DFT results

Compound, Symmetry, Case, experiment, Theory, Remark, Result
Cd₆SeSTe₄, "P3, trigonal", "ε_[11̄00] = +2.4%, uniaxial", -, PBE0@PBE, -, calculated band gap Eg 1.75 eV
CuMnO₂, "P1̄, triclinic", at a pressure of 1.5 GPa, -, r2SCAN meta-GGA, -, magnetization M 0.00 μB per atom
GaCl₂, "Pnna, orthorhombic", +1.5% isotropic strain within the (001) plane, "GaCl2 (Pnna): a = 7.223, b = 9.721, c = 9.542 Å (diffraction, on the paper's own axes); unstrained GaCl2 (Pnna): density 2.74 g/cm³", DFT (PBEsol), -, a 7.186 angstrom; unit-cell edge length b 9.604 angstrom; cell parameter along the c axis 9.417 angstrom; crystal density 2.874 g/cm³; nearest-neighbor distance averaged over all atoms 2.330 angstrom; minimum first-shell distance around Cl 2.190 angstrom
K₂GeBr₆, "P2₁/c, monoclinic", -, -, r2SCAN meta-GGA, -, volume per atom 31.4 Å^3/atom
Rb4SnS4, P-43m, on the lattice of Cs4SnS4, -, PBE0@PBE, -, calculated minimum vertical band gap 3.665 eV
calcite-type FeBO₃, -, non-spin-polarized, -, DFT-LDA, -, density of states within about 0.2 eV of the Fermi energy 0.902 states/eV per atom
NbN, "I4₁md, tetragonal", +2% isotropic strain within the (100) plane, "unstrained NbN (Fm-3m): band gap 0 eV (a metal, no gap)", DFT (PBEsol), -, calculated band gap Eg 0.19 eV
CdHgPBr, "Pmm2, orthorhombic", at a pressure of 6 GPa, -, DFT (PBEsol), -, volume per atom 25.4 Å^3/atom
Ca₂SbH, "P6̄m2, hexagonal", at a pressure of 6 GPa, -, DFT-LDA, -, hole effective mass (harmonic mean over directions) 0.894 mₑ
ZrTiVSi₃, "Amm2, orthorhombic", -, -, DFT (PBEsol), -, density of states within about 0.2 eV of the Fermi energy 0.473 states/eV per atom
LaOs₃Si₂, "P6/mmm, hexagonal", "+2% uniaxial deformation along [112̄0], cell otherwise fixed", -, DFT (PBEsol), -, nearest-neighbor distance averaged over all atoms 2.593 angstrom; minimum first-shell distance around La 3.196 angstrom; maximum first-shell bond length around lanthanum 3.752 angstrom
Pb2MoO5, C2/m, +3% uniaxial strain along [100], -, optB88-vdW, -, strain-induced change in total energy 2.140 meV/atom; longitudinal stress in uniaxial tension (+) or compression (−) 1.443 GPa
ordered TiSi₀.₇₅Ge₀.₂₅, "Fmmm, orthorhombic", "ε_[001] = +1.2%, uniaxial", -, MACE-MPA-0 (machine-learned potential), -, strain-induced change in total energy 0.416 meV/atom; longitudinal stress in uniaxial tension (+) or compression (−) 0.778 GPa
TiNbO₄, "Cmmm, orthorhombic", "-3% (100) biaxial strain, out-of-plane dimension fixed", -, PET-OMAD-S (machine-learned potential), -, "strain-induced change in total energy 40.11 meV/atom; average in-plane normal stress (+ tensile, − compressive) -21.18 GPa"
WMo₃S₅Se₃, "Cm, monoclinic", +1.5% isotropic strain within the (100) plane, -, r²SCAN+D3(BJ)-ATM, -, calculated band gap Eg 0.82 eV
ScGa₂BN₄, "P3m1, trigonal", -, -, HSE06 hybrid DFT, -, calculated band gap Eg 3.15 eV
Ti3VB4, Pm, +3% biaxial strain in the (001) plane, -, DFT (PBE), -, maximum first-shell bond length around vanadium 2.326 angstrom; ε⊥ (normal to the (001) plane) -1.381 %
half-Heusler TiCoSb, "F4̄3m, cubic", "ε_[110] = -2.4%, uniaxial", -, r2SCAN meta-GGA, -, lowest Γ-point phonon frequency excluding acoustic modes (imaginary reported as negative) 233.9 cm^-1; average ε∞ 18.37; directionally averaged long-wavelength refractive index 4.286
ferruccite (NaBF4), Cmcm, +2% biaxial strain in the (001) plane, -, HSE06@PBE, -, calculated minimum vertical band gap 10.15 eV
LaCeCu₂Sn₂, "P3̄m1, trigonal", -, -, MACE-MPA-0 (machine-learned potential), without LO-TO splitting, highest Γ-point phonon frequency 171 cm^-1
TaC, "P3m1, trigonal", -, "TaC (cubic, Fm-3m): formation enthalpy -142.7 kJ/mol (298 K)", SevenNet-l3i5 (machine-learned potential), doubtful: it includes the strain energy of another functional's geometry, formation energy 0.61 eV/atom
TiYO₃, "P3m1, trigonal", -, "TiYO3 (Pnma): ordered moment 0.77 μB (powder, for Ti, low temperature, neutron diffraction)", LAK, -, density of states within about 0.2 eV of the Fermi energy 0.318 states/eV per atom; spin polarization P close to the Fermi level 100 %; largest on-site spin moment 0.945 Bohr magnetons
Ba₃Ti₂SnO₉, "Cmmm, orthorhombic", +1% isotropic strain within the (001) plane, -, DFT (PBE), -, maximum first-shell bond length around oxygen 2.130 angstrom; ε⊥ (normal to the (001) plane) -0.693 %
A-Gd₂O₃, -, +1% isotropic strain within the (0001) plane, unstrained Gd2O3 (Ia-3): volume 15.70 Å³/atom (diffraction), DFT (PBEsol), -, volume per atom 14.0 Å^3/atom